Formula & Symmetry & System & observed & Method & Calculated E$_g$ [eV] \\
\hline
thallium(III) fluoride (TlF$_3$) & No. 62 & (100) surface plane, 8.8 Å film & - & HSEsol & 2.74 \\
Au$_5$Cu & No. 38 & (010) surface plane, 8.5 Å film & - & HSE06 & 0.00 \\
WSiGe & No. 153 & - & - & PBEsol & 0.00 \\
rocksalt neptunium nitride & - & (001) surface plane, 4.8 Å film & bulk NpN (NaCl type, Fm-3m): band gap = 0 eV (metallic, no gap) & r²SCAN & 0.00 \\
La$_2$IrPd & No. 38 & (010) surface plane, 7.9 Å film & - & r²SCAN & 0.00 \\
beryllium diphosphide (BeP$_2$) & No. 15 & - & - & PBEsol & 0.72 \\
InB$_2$As$_3$ & No. 44 & - & - & HSE06 & 0.72 \\
TiRh5Zn2 & I4/mmm & (100) surface, 9.8 Å film & - & HSE06 & 0.00 \\
Rh$_5$Zn & No. 123 & - & - & r2SCAN+D3(BJ)-ATM & 0.00 \\
CsF$_2$ & No. 139 & - & - & HISS+SOC & 0.00 \\
InAl$_2$As$_3$ & No. 31 & (100) surface plane, 12.3 Å film & - & HISS & 2.01 \\
La$_3$RhNi$_2$Sn$_3$ & No. 189 & - & - & HISS & 0.00 \\
LaCo$_2$Ga$_5$ & No. 71 & (100) surface plane, 9.9 Å film & - & HSE06 & 0.00 \\
MgNi4P2 & R-3m & (11-20) surface, 5.6 Å film & - & r²SCAN & 0.00 \\
YScO3 & R-3 & (10-11) surface, 4.5 Å film & YScO3 (amorphous): band gap = 6.0 eV (film) & HSE06 & 3.70 \\
Sr$_3$Al$_2$Ge$_2$ & - & film with its surfaces parallel to the (010) planes, about 7 Å thick, with Ga for the outermost Al & - & HSE06 & 0.00 \\
IrNi$_5$Zn$_4$ & No. 123 & - & - & HSE06 & 0.00 \\
PtGeS & Pca21 & - & - & r²SCAN & 1.02 \\
YMoN$_3$ & No. 11 & (110) surface plane, 8.9 Å film & - & HISS+SOC & 2.88 \\
IrSb$_2$ & No. 14 & (010) surface plane, 9.8 Å film & bulk IrSb2 (P21/c): band gap = 0.98 eV (polycrystal, from high-temperature transport measurements) & SCAN+rVV10 & 0.00 \\
NbNiGe & No. 139 & (001) surface plane, 12.9 Å film & - & r²SCAN & 0.00 \\
SrInGaS$_4$ & No. 23 & - & - & r2SCAN+D3(BJ) & 3.14 \\
BaNiRuGe$_2$ & No. 119 & (100) surface plane, 8.1 Å film & - & HSE06 & 0.00 \\
Zr$_2$Ni$_3$Ir & No. 166 & - & - & PBEsol & 0.00 \\
CoNi$_3$ & No. 123 & (110) surface plane, 3.5 Å film & - & r²SCAN & 0.00 \\
CdBiO$_3$ & No. 146 & - & - & DD-RSH-CAM & 2.31 \\
LaAu2In & P63/mmc & (11-20) surface, 12.0 Å film & - & HSE06 & 0.00 \\
FeCoPd$_2$ & No. 139 & - & - & HSE06 & 0.00 \\
Mg$_2$HgZnS$_4$ & No. 156 & (11-20) surface plane, 8.0 Å film & - & PBEsol & 2.11 \\
Sc$_2$Pd$_8$Zn$_2$In$_3$Ga & No. 71 & - & - & r²SCAN & 0.00 \\
Y$_2$Ni$_2$Si & No. 12 & - & - & HSE03 & 0.00 \\
Ba2ZnBi2 & Ibam & - & - & HSE06 & 0.58 \\